Co2NiSi3P6 [C2], at 8 GPa
functional: BEEF-vdW
atomic volume: 15.8 Å^3/atom

Ga1 I3 Na2 [Immm, no. 71]
functional: SCAN
atomic volume: 34.3 Å^3/atom

Nb1 P1 S1 [Immm, no. 71]
functional: HSE06 hybrid DFT
atomic volume: 16.0 Å^3/atom
experiment: volume 16.08 Å³/atom (diffraction)

Au4 Zr1 [I4/m, no. 87]
functional: r2SCAN meta-GGA
atomic volume: 18.0 Å^3/atom